DFT results

HSE06+D3(BJ) predicts that rhombohedral zirconium disulfide (ZrS2) (R-3m) ((0001) biaxial strain, ε = +1.5%) has a calculated E_g (direct) of 2.351 eV.

LDA predicts that beta-cristobalite silica (I-42d) ((001) biaxial strain, ε = +1.6%) has a calculated E_g (direct) of 5.681 eV. In the lab, unstrained SiO2 (P42/mnm) shows an optical gap of 8.75 eV (single crystal, 290 K, optical absorption threshold).

GGA-PBEsol gives Ba2NF (R-3m) (at 2 GPa) a calculated E_g (direct) of 0.795 eV.

HSE gives tetragonal N1 O1 Ta1 (I41md) ((001) biaxial strain, ε = +1.5%) a calculated E_g (direct) of 2.927 eV. Experimentally, unstrained N1 O1 Ta1 (C2/m) has a smallest direct gap of 2.59 eV (powder, optical).